Calculated properties

At the r²SCAN level, Cd2HgZnTe4 in No. 160 shows a lowest optical phonon at the zone centre (negative if imaginary) of 20.16 cm⁻¹ and a lattice thermal conductivity across the c axis at 300 K of 2.002 W/(m K).

According to r²SCAN+D3(BJ), ZrSe2 in No. 160 (in the MoSe2 lattice) (remark: without LO-TO splitting) has a highest zone-center phonon frequency of 292 cm⁻¹.

According to DFT-LDA, ZnSbI in No. 63 has a lowest optical phonon at the zone centre (negative if imaginary) of 25.74 cm⁻¹.

According to GGA-PBEsol, Rb2HfCl6 in No. 164 (remark: doubtful) has a mean electron effective mass of 1.76 electron masses.

At the HSE level, BaCu3 in No. 166 shows a theoretical band gap of 0.00 eV.

According to DFT-LDA, YV2Sn2 in No. 139 has a volume of 19.6 Å³ per atom.

According to GGA-PBEsol, CsNa2SbS4 in No. 121 has a static dielectric constant of 7.4.

According to mBEEF, ZnY4Se7 in Cm has a mean electron effective mass of 0.60 electron masses.

When unstrained MgSiO3 (enstatite, Pbca) is measured, the band gap is 8.8 eV (300 K, normal-incidence specular reflectance). According to N12-SX, ilmenite-type MgSiO3 (+1.5% uniaxial deformation along [0001]) has a theoretical smallest direct gap of 8.720 eV.

At the TPSS level, CdHgSe2 in No. 160 (remark: doubtful: it includes the strain energy of another functional's geometry) shows a formation energy of -0.16 eV per atom.

At the M05-2X level, Pb6S5Te in No. 12 shows a theoretical smallest direct gap of 3.001 eV.

According to r²SCAN, HfRh2Zn in No. 225 (remark: without LO-TO splitting) has a highest zone-center phonon frequency of 189 cm⁻¹.

According to GGA-PBEsol, Rb2TlInO4 in No. 10 (-1% (010) biaxial strain) (remark: without LO-TO splitting) has a highest zone-center phonon frequency of 454 cm⁻¹.

At the rVV10 level, AgNCO in No. 63 (+0.8% (010) biaxial strain) shows a theoretical smallest direct gap of 2.074 eV.

According to PET-MAD-S 1.6 (machine-learned potential), NbMoRuPt in Pmmm has a bulk modulus of 253 GPa.

At the rVV10 level, Sn2ReMoS8 in No. 156 (remark: doubtful: differences from other cells or methods may come from unequal k-meshes, smearings or other settings; without LO-TO splitting) shows a highest zone-center phonon frequency of 398 cm⁻¹.

At the GGA-PBEsol level, Y2AgCu in No. 123 shows a resistivity at 300 K of 19.2 μΩ cm.

At the HSE level, GaAl3As3Sb in Cm shows a formation energy of -0.49 eV per atom.

In the lab, unstrained BaAu2P4 (Fddd) shows a volume of 22.54 Å³/atom (293 K, diffraction). According to N12, BaAu2P4 in No. 70 (+2% (010) biaxial strain) has a volume of 22.7 Å³ per atom.

According to AM05, Zr3TiZn2N2 in No. 6 (remark: doubtful: it includes the strain energy of another functional's geometry) has a formation energy of -1.13 eV per atom.

According to r²SCAN, Na2SnGeCl6 in R3 (-1.5% uniaxial strain along [1-100], other dimensions held) has a theoretical band gap of 4.00 eV.

According to HSE, Na2HgSnS3Te in No. 8 (in the Ag2HgSnS3Te lattice) has a theoretical smallest direct gap of 1.811 eV.

At the mBEEF level, Si5C in I-4m2 shows a volume of 16.3 Å³ per atom.

According to DFT-LDA, Mg2AlIn3O8 in R-3m (on the lattice of Mg2AlGa3O8) has a theoretical smallest direct gap of 3.047 eV.